crystal & symmetry & method & remark & result & observed \\
\hline
Tl$_{2}$TeI$_{6}$ & #14 & revTPSS & - & E$_{f}$ -0.37 eV per atom & - \\
NdScO3 & Pnma & vdW-DF-cx & - & E$_{f}$ -3.65 eV per atom & - \\
C15 ZrMo2 & Fd-3m & HSE06 & - & unit-cell parameter a 7.549 Å & a = 7.596 Å (C15) \\
δ-NaAsSe$_{2}$ & - & r2SCAN & - & cell volume per atom 26.8 Å3/atom & volume = 26.13 Å³/atom (diffraction) \\
zinc-blende CdTe & #216 & r²SCAN0 & without LO-TO splitting & highest optical phonon frequency at Γ 138 1/cm & highest zone-centre phonon = 141 cm⁻¹ (Raman scattering) \\
B1 CdO & - & r²SCAN0 & - & unit-cell parameter a 4.674 Å & a = 4.695 Å (cubic) \\
orthorhombic SiS$_{2}$ & #72 & r²SCAN0 & - & unit-cell parameter a 5.809 Å; cell length b 9.921 Å; lattice parameter c 5.529 Å & a = 5.564 Å (structure determination, on the paper's own axes) \\
1T-SnS$_{2}$ & - & r²SCANh & - & maximum Gamma-point phonon wavenumber with the LO-TO correction 364 1/cm & - \\
yellow-phase PbCsI$_{3}$ & - & r2SCAN & - & unit-cell parameter a 10.671 Å; cell length b 4.848 Å; lattice parameter c 18.014 Å & a = 8.864, b = 12.484, c = 8.578 Å (295 K, diffraction, on the paper's own axes) \\
ilmenite-type TiMgO$_{3}$ & - & PBEsol & - & c$_{33}$ 267 GPa; c$_{44}$ 80.1 GPa; c$_{66}$ 92.8 GPa & - \\
TiP-type MoC & - & RPBE & - & cell volume per atom 10.6 Å3/atom & - \\
spinel Cr$_{2}$ZnS$_{4}$ & #227 & BLYP & - & c$_{33}$ 121 GPa; c$_{44}$ 46.2 GPa; c$_{66}$ 46.2 GPa & - \\
CeIn3 & Pm-3m & vdW-DF3-opt2 & - & E$_{f}$ -0.42 eV per atom & formation enthalpy = -47.88 kcal/mol, or -0.5191 eV/atom (AuCu3 type, 298 K, DTA) \\
BiCsGeS$_{4}$ & #14 & revPBE & - & unit-cell parameter a 6.911 Å; cell length b 7.415 Å; lattice parameter c 20.083 Å; crystallographic angle β 111.78 ° & - \\
rock-salt KBr & - & PET-OMAD, harmonic, on a structure that the potential relaxed and DFT didn't & - & transverse optical phonon frequency at the Γ point 110 1/cm & zone-centre TO phonon = 113 cm⁻¹ (rock-salt, single crystal, from assignment of second-order Raman spectra) \\
B2 GaRu & - & revPBE & - & cell volume per atom 14.1 Å3/atom & volume = 13.64 Å³/atom (diffraction) \\